r2SCAN+rVV10 predicts that AgTaS2 (space group P63mc) has a V/N of 18 Å³ per atom. PBE gives PbGeTeS (space group P21/m) an enthalpy of formation of -0.3 eV/atom. r2SCAN predicts that LaCuTe (space group Pnma) has an enthalpy of formation of -1.0 eV/atom. r2SCAN predicts that Ba2RhCuAs2 (space group Pmmn) has an enthalpy of formation of -0.9 eV/atom. r2SCAN predicts that Na$_2$Tl$_2$SI$_2$ (space group I4/mmm) has an ion-clamped dielectric constant (r²SCAN) of 4.46. r2SCAN gives MoAl$_4$ (space group C2) a V/N of 15 Å³ per atom. Experiment gives Ni2SbTe2 (P63/mmc) a volume of 20.75 Å³/atom (diffraction). PBE gives Ni2SbTe2 (space group P63/mmc) a V/N of 22 Å³ per atom. r2SCAN gives CaMoF$_6$ (space group Fm-3m) (substrate: MgO(001)) a misfit strain for the best simple lattice match to MgO(001) of 0.1 %, an in-plane strain for the best match to the MgO(001) substrate without symmetry breaking of 0.1 % and a minimal coincident interface area (MCIA) with MgO(001) at 2% tolerance of 35 Å². In the lab, CdAl2S4 (I-4) shows a band gap of 4.2 eV (tetragonal, approximate). G0W0@r2SCAN gives defect chalcopyrite CdAl2S4 (space group I-4) a minimum over k of E$_c$(k) − E$_v$(k) in r2SCAN-based G0W0 of 4.72 eV and a difference between the direct and fundamental band gaps (G0W0 from r2SCAN) of 0.05 eV. When CeNi2 (Fd-3m) is measured, the volume is 15.71 Å³/atom (diffraction). r2SCAN predicts that C15 CeNi$_2$ has a V/N of 15 Å³ per atom. r2SCAN predicts that CoMnF8 (space group P-1) (element: Li) has a computed E$_g$ after Li filling of 0.57 eV. r2SCAN predicts that Cs$_2$LiMnO$_4$ (space group Cmc2$_1$) has a V/N of 19 Å³ per atom.